First-principles data

With PET-MAD-S 1.6 (machine-learned potential), we obtain for GaAlN2 (No. 156) (-0.5% biaxial strain in the (0001) plane) an atomic volume of 10.8 Å³ per atom.
With DFT-r2SCAN, we obtain for WCu (No. 166) an atomic volume of 14.1 Å³ per atom.
Calculations on SnGe3 (P3m1) with r2SCAN+rVV10 yield an atomic volume of 25.5 Å³ per atom.
With PBE+D3(BJ), we obtain for TaPBr (No. 187) an atomic volume of 19.2 Å³ per atom.
Calculations on RuPt (No. 187) (at 8 GPa) with DFT-PBEsol yield an atomic volume of 13.9 Å³ per atom.
Calculations on NaGaSi2O6 clinopyroxene with DFT-PBE yield an atomic volume of 10.9 Å³ per atom. In experiments on it, the volume is 10.40 Å³/atom (110 K, diffraction).
Calculations on GeSi7 (No. 215) with DFT-PBEsol yield an atomic volume of 20.4 Å³ per atom.
With SevenNet-l3i5 (machine-learned potential), we obtain for Hf2Zr3O10 (No. 139) (+2.25% biaxial strain in the (001) plane) an atomic volume of 11.6 Å³ per atom.
Calculations on CsLiSnN2 (No. 115) (+0.5% biaxial strain in the (001) plane) with PBEsol+D3(BJ) yield an atomic volume of 18.8 Å³ per atom.
Calculations on tantalum pentoxide (No. 65) with PET-MAD-S 1.6 (machine-learned potential) yield an atomic volume of 13.8 Å³ per atom. Experimentally, Ta2O5 (Pmmm) has a volume of 12.73 Å³/atom (diffraction).
Calculations on WMo3 (No. 10) with MACE-MPA-0 (machine-learned potential) yield an atomic volume of 15.8 Å³ per atom.
With MACE-MPA-0 (machine-learned potential), we obtain for Nb2RuNiSi2 (No. 166) an atomic volume of 16.0 Å³ per atom.
Calculations on Ga3ScO6 (No. 148) (R-3 order with 50% unlike pairs) with r2SCAN+D3(BJ) yield an atomic volume of 10.1 Å³ per atom.
With PET-OMat-S (machine-learned potential), we obtain for LiLa4AuO8 (No. 65) (+1.5% uniaxial strain along [001]) an atomic volume of 15.1 Å³ per atom. Measurements on unstrained LiLa4AuO8 (Cmmm) find a volume of 14.80 Å³/atom (diffraction).
Calculations on Ti6AlSiC4 (No. 187) (-2.25% biaxial strain in the (0001) plane) with DFT-PBEsol yield an atomic volume of 11.7 Å³ per atom.
With rSCAN, we obtain for Zr7NbN8 (C2/m) an atomic volume of 11.9 Å³ per atom.